Computed values

Compound  Space group  Method  Remark  Result  experiment
cubic calcium fluoride  -  HSE  without LO-TO splitting  highest phonon wavenumber at q = 0 (without LO–TO splitting) 319 cm⁻¹  highest zone-centre phonon 320 cm⁻¹ (fluorite, Raman spectroscopy)
GaAl5Sb6 (gallium aluminum antimonide)  Pmm2  GGA-PBEsol  -  Hill-averaged shear modulus GH 29.23 GPa; Young's modulus E in the Hill approximation 74.21 GPa; Hill-averaged Poisson ratio 0.269; calculated Vickers hardness (empirical relation) 4.414 GPa; longitudinal sound velocity vl (polycrystalline) 4.573 km/s  -